We ran PBEsol on diaspore (HAlO$_2$) [Pnma, no. 62] and found that its average volume per atom is 7.3 A^3/atom. When it is measured, the volume is 7.38 Å³/atom (diffraction). We ran HSE06 on rutile CrO$_2$ and found that its largest on-site spin moment is 2.331 Bohr magnetons. We ran LDA on the neutral N vacancy (VN) (next to 3 Mo and 3 Nb) in hexagonal Nb$_2$MoN$_3$ [P$\bar{6}$m2, no. 187] (24-atom supercell, referenced to the pure elements) (remark: doubtful: it includes the strain energy of another functional's geometry) and found that its formation energy E$_f$ is 3.66 eV. When monoclinic Cd$_4$SeTe$_3$(010) [Cm, no. 8] (slab thickness = 4.6 Å) is calculated with PBE, the IP is 5.63 eV. We ran PBEsol on monoclinic W$_2$MoGeSi$_5$(010) [Cm, no. 8] (slab thickness = 6.8 Å) and found that its density of states N(E) averaged over approximately E$_F$ ± 0.2 eV is 0.700 states/eV per atom. When a (110)-oriented film of NiFe (t$_{film}$ ≈ 9 Å, surface ∥ parent {100}_cubic, outermost Fe → Mn) is calculated with LDA, the total magnetic moment per atom is 1.73 μ_B/atom. When cubic CdF$_2$(110) (slab thickness = 9.5 Å) is calculated with PBE0@PBE, the computed energy gap is 5.77 eV. Experimentally, bulk CdF2 (Fm-3m) has a band gap of 7.8 eV (an indirect gap, at an unstated temperature). When Mg substituting for Ni in KNi2Se2 [I4/mmm] (1 in 10) is calculated with PET-OMat-S (machine-learned potential), the substitution energy E$_{sub}$ is -1.39 eV. When a sheet of Pt3Se4S2 [R3] (2 layers) is calculated with optB88-vdW (remark: doubtful), the IP is 5.13 eV. We ran r2SCAN on a neutral La interstitial in CaLaCu4Ge4 [C2/m] (30-atom cell, from the pure elements) (remark: doubtful: it includes the strain energy of another functional's geometry) and found that its formation energy E$_f$ is 1.41 eV. We ran PET-OMat-S (machine-learned potential) on S substituting for Te (STe) in trigonal Hf$_3$Se$_4$Te$_2$ [P$\bar{3}$m1, no. 164] (site fraction 1/8) (remark: doubtful: it includes the strain energy of another functional's geometry) and found that its substitution energy E$_{sub}$ is -1.24 eV. We ran revPBE on tetragonal Li$_3$TlTeSe$_2$ [P4/mmm, no. 123] and found that its computed energy gap is 0.00 eV. We ran PBEsol on monoclinic HfTiV$_2$O$_8$ [Pm, no. 6] and found that its ΔE$_f$ is -2.83 eV per atom. We ran PW91 on As substituting for P (AsP) (next to 3 Ga and 1 In) in monoclinic InGa$_2$P$_3$ [Cm, no. 8] (-3.6% (11$\bar{2}$0) biaxial strain ({110} of the parent cubic lattice), 1 out of 12 replaced) (remark: doubtful: it includes the strain energy of another functional's geometry) and found that its substitution energy E$_{sub}$ is 0.20 eV. We ran PBE on Cr3Si-type Nb$_3$Rh and found that its density of states N(E) averaged over approximately E$_F$ ± 0.4 eV is 0.889 states/eV per atom. We ran PBE+D3(BJ) on a neutral Zr vacancy in ZrTe2 [P-3m1] (27-atom cell, Te-rich) and found that its formation energy E$_f$ is 1.71 eV. We ran PBEsol on PtNi6 [C2/m] and found that its average volume per atom is 11.2 A^3/atom. When the neutral Au vacancy (VAu) (next to 6 Ag and 6 Au) in tetragonal Ag$_3$Au$_5$ [I4/mmm, no. 139] (32 atoms/cell) is calculated with PBEsol, the density of states N(E) averaged over approximately E$_F$ ± 0.4 eV is 0.268 states/eV per atom. We ran PBE on W substituting for Hf (WHf) in δ-HfN (6.25% W doping) and found that its lattice parameter a is 4.522 angstrom, its average distance from the impurity site to the 6 nearest atoms is 2.284 angstrom and its relative change in mean atomic volume is -0.805 %. When a neutral Mg vacancy in α-MgH2 [P42/mnm] (48-atom cell) is calculated with LDA (remark: doubtful: the moment doesn't fit the electron count, so bands are partly filled on this k-mesh), the total magnetic moment per cell is 1.883 Bohr magnetons and the largest on-site spin moment is 0.087 Bohr magnetons. When monoclinic TiGeSi(001) [C2/c, no. 15] (slab thickness = 8.7 Å) is calculated with SevenNet-l3i5 (machine-learned potential), the surface energy per unit area is 1.43 J/m^2. When NbSi3C4 [P3m1] is calculated with MACE-MPA-0 (machine-learned potential), the G$_{VRH}$ is 92.58 GPa, the polycrystalline Young's modulus (Hill) is 235.3 GPa, the stiffness matrix element C11 is 321.5 GPa, the stiffness matrix element C12 is 110.7 GPa, the stiffness matrix element C13 is 88.51 GPa and the stiffness matrix element C33 is 321.6 GPa. We ran LDA on a nanosheet of monoclinic Hf$_3$S$_4$Se$_2$ [Cm, no. 8] (2-layer-thick film) and found that its electron affinity (EA) is 5.41 eV. When tetragonal NbTaC$_2$(110) [P4/mmm, no. 123] (slab thickness = 6.7 Å) is calculated with PBEsol, the computed energy gap is 0.00 eV. We ran PBE on Co2Ni3Cu2 [R3m] and found that its ΔE$_f$ is 0.03 eV per atom. We ran r2SCAN on MnP-type PtSi and found that its density of states N(E) averaged over approximately E$_F$ ± 0.4 eV is 0.220 states/eV per atom. When monoclinic Sn$_2$Ge$_3$ [Cm, no. 8] is calculated with LDA, the density of states N(E) averaged over approximately E$_F$ ± 0.4 eV is 0.069 states/eV per atom. When a neutral O interstitial (O$_{\mathrm{i}}$) in trigonal InGaN$_2$ [P3m1, no. 156] (36-atom supercell, referenced to the pure elements) is calculated with PBE (remark: doubtful: it includes the strain energy of another functional's geometry), the formation energy E$_f$ is 0.80 eV. When trigonal Ag$_2$LiCl$_2$Br(11$\bar{2}$0) [P3m1, no. 156] (slab thickness = 7.7 Å) is calculated with PET-OMat-S (machine-learned potential), the surface energy per unit area is 0.01 J/m^2. We ran AM05 on tetragonal Hf$_4$AlGa [I422, no. 97] and found that its density of states N(E) averaged over approximately E$_F$ ± 0.4 eV is 0.962 states/eV per atom. When LiNbO3-type MgSiO$_3$ is calculated with PBE (remark: without LO-TO splitting), the top zone-centre optical mode is 807 cm⁻¹. Experimentally, MgSiO3 (R-3) has a highest zone-centre phonon of 802 cm⁻¹ (powder, 293 K, Raman spectroscopy). We ran LDA on a sheet of SrZrTe6 [Amm2] (1 layer) (remark: doubtful: it includes the strain energy of another functional's geometry) and found that its ΔE$_f$ is -0.68 eV per atom.